Simulation summary

Nb3Fe2 (P4/mmm) by r2SCAN meta-GGA → magnetisation 0.35 T, spin polarisation at Fermi level 43 %
ZnCrSnS4 (Imma) by r2SCAN meta-GGA → magnetisation 0.23 T, spin polarisation at Fermi level 26 %
Co3Pd5 (Cmmm) by r2SCAN meta-GGA → magnetisation 0.81 T, spin polarisation at Fermi level -61 %
PdHBr4 (C2/c) by r2SCAN+rVV10 → magnetisation 0.070 T, spin polarisation at Fermi level 100 %
YHfNi10 (Pmmm) by r2SCAN meta-GGA → magnetisation 0.26 T, spin polarisation at Fermi level -47 %
GaTi3VSe8 (R3m) by r2SCAN meta-GGA → magnetisation 0.082 T, spin polarisation at Fermi level -100 %
Ba2MgRh (R3m) by r2SCAN+rVV10 → magnetisation 0.049 T, spin polarisation at Fermi level -9 %
YZrNi10 (Pmmm) by r2SCAN meta-GGA → magnetisation 0.26 T, spin polarisation at Fermi level -46 %
NbCrP (Pnma) by r2SCAN meta-GGA → magnetisation 0.53 T, spin polarisation at Fermi level -3 %
SrAg3Co4O12 (Im-3) by r2SCAN+U → magnetisation 0.40 T, spin polarisation at Fermi level 100 %
GdCrO4 (gadolinium chromate(V)) (I4122) by r2SCAN+U → magnetisation 1.14 T [experiment: GdCrO4 (I41/amd): saturation moment per atom 1.312 μB (powder, 4 K, SQUID magnetometry at 9 T)]
CaYRh6B4 (Pmmm) by r2SCAN meta-GGA → magnetisation 0.015 T, spin polarisation at Fermi level 7 %